First-principles data

With r2SCAN, we obtain for Zn₂Rh₃Zr in P3̄m1 a volume of 14.6 Å3/atom.

Calculations on BaHfN2 in P4/nmm with G0W0 from r2SCAN (with r2SCAN's spin-orbit coupling added) yield a calculated smallest direct gap from G0W0 with spin-orbit coupling of 2.43 eV and a calculated G0W0+SOC direct–fundamental gap difference of 0.00 eV.

With band alignment (HSE06, as a correction to r2SCAN+rVV10), we obtain for the (001) face of CdSb-type zinc monoarsenide (remark: about 0.4 eV more on a face of like energy) a HER driving force of conduction-band electrons at pH 7 from HSE06 of 0.13 eV.

Calculations on alpha-osmium tetraphosphide with r2SCAN+rVV10 yield a volume of 15.4 Å3/atom.

Calculations on the (110) face of Cu₃Er₃Sb₄ in I4̄3d with r2SCAN yield an adsorption energy of intact CH₄ (r²SCAN) of -0.38 eV.

With r2SCAN0, we obtain for BaTe₂O₆ in Cmcm a calculated E_gap of 4.61 eV.

With HSE06, we obtain for Sr2ZnN2 in I4/mmm a net magnetic moment μ of 0.00 μB per atom.

Calculations on BiSn₂In in I4̄2d with r2SCAN+rVV10 yield a D_calc of 6.32 g cm⁻³, an energy relative to competing phases of 101 meV per atom, a cohesive energy Ec of 2.95 eV atom⁻¹ and a density of states at the Fermi level of 0.11 per eV per atom.

With r2SCAN, we obtain for Lu₃₁YO₆₄ in Cm a D_calc of 9.32 g cm⁻³, an energy relative to competing phases of 24 meV per atom and a cohesive energy Ec of 6.53 eV atom⁻¹.

Calculations on Nb₂BN in Cmcm with PBEsol yield a net magnetic moment μ of 0.00 μB per atom.

With r2SCAN, we obtain for the (102) face of ScTl₃Se₃ in P2₁/m a surface energy per unit area of 0.14 J/m^2.

Calculations on the (112) face of CuAu-ordered In₀.₅Ga₀.₅Sb with r2SCAN (remark: on (112), C nearest to Sb, O to Ga and Sb, at a higher saddle than the lowest, with the bond at 1.60 Å) yield a r2SCAN transition-state energy for CO₂ dissociation of 1.89 eV.

Calculations on Sc₂YN₃ in P3̄m1 with r2SCANh yield a volume of 12.4 Å3/atom.

Calculations on the (101̄4) face of Hf₂CN in R3̄m with r2SCAN (remark: on (10−14), next to C and Hf) yield an energy barrier for H₂ dissociation from the molecularly adsorbed state (r²SCAN) of 0.51 eV, a kinetic barrier to dissociative adsorption of H₂ gas with the r2SCAN meta-GGA of 0.36 eV, a final-state energy for H₂ dissociation onto adjacent sites (r2SCAN) of 0.02 eV and a r2SCAN transition-state energy for H₂ dissociation of 0.36 eV.

With G0W0 from r2SCAN, before the exciton, we obtain for cesium aluminate in Fd3̄m a calculated G0W0 band gap without excitonic effects of 7.41 eV.

With PBEsol, we obtain for the (103) face of CuNb₅ in P4/mmm an E_vac − EF of 4.43 eV.

With r2SCAN, we obtain for CuAg₄F₅ in I4/m a net magnetic moment μ of 0.00 μB per atom.

With r2SCAN, we obtain for a neutral O vacancy in BaGe4O9 in P321 (O-rich) a formation energy of 3.58 eV.

Calculations on CuMg₄ in P4/mbm with r2SCAN yield a D_calc of 2.62 g cm⁻³, an energy relative to competing phases of 62 meV per atom, a cohesive energy Ec of 2.14 eV atom⁻¹ and a density of states at the Fermi level of 0.41 per eV per atom.

With r2SCAN+D4, we obtain for the (112̄0) face of aluminum monosulfide in R3m a surface energy per unit area of 0.99 J/m^2.

Calculations on Ag2MgSnTe4 in I-42m with HSE06 yield a calculated E_gap of 0.82 eV.

Calculations on Al₁₅InAs₁₆S₄₈ in Cm with optB86b-vdW yield a volume of 21.6 Å3/atom.

With r2SCAN, we obtain for the (111̄) face of Fe₇Ba₇F₃₄ in C2/m a surface energy per unit area of 0.55 J/m^2.

With r2SCAN, we obtain for the (211) face of MgPr₂Si₂ in P4/mbm an E_vac − EF of 3.33 eV.

Calculations on AgBC4N4 in P-43m with r2SCAN yield an elastic shear modulus of 3 GPa and a modulus of elasticity in tension of 9 GPa.

Calculations on Zn₁₂Sm in I4/mmm with r2SCAN yield a D_calc of 7.83 g cm⁻³, an energy relative to competing phases of 8 meV per atom and a density of states at the Fermi level of 0.18 per eV per atom.

With RPBE, we obtain for the (010) face of FeMn₅ in Cmmm (remark: relaxed again to a b axis 16% longer than its try's) an E_ads(H) from RPBE of -0.60 eV, an OH adsorption energy (RPBE) of -1.02 eV and a RPBE adsorption energy difference ΔE_H − ΔE_OH of 0.42 eV.

With r2SCAN, we obtain for the (110) face of phoenicochroite (basic lead chromate) (NSP calculation) a surface energy per unit area of 0.30 J/m^2.

With r2SCAN0, we obtain for TaPt₇Pd₈F₄₈ in P1̄ (remark: the magnetic order is undecided) a largest local moment of 1.51 μ_B, a magnetization of 0.20 T and an energy advantage of parallel spin alignment over the best alternative arrangement of 2 meV per magnetic atom.

Calculations on rock-salt zirconium nitride with r2SCAN yield an incompressibility of 264 GPa. Experiment gives it a bulk modulus of 216 GPa (single crystal, from measured single-crystal elastic constants).

Calculations on a neutral missing oxygen atom in CaFe2O4-type V₂NaO₄ (O-rich chemical potentials) with r2SCAN yield a formation energy of 4.70 eV.

Calculations on the (101̄4) face of In₅Ba₆N in R3̄c with r2SCAN (remark: on (10−14), N next to Ba, H to Ba and In) yield an energy barrier for NH₃ dissociation from the molecularly adsorbed state (r²SCAN) of 0.71 eV, a kinetic barrier to dissociative adsorption of NH₃ gas with the r2SCAN meta-GGA of 0.02 eV, a final-state energy for NH₃ dissociation onto adjacent sites (r2SCAN) of -1.56 eV and a r2SCAN transition-state energy for NH₃ dissociation of 0.02 eV.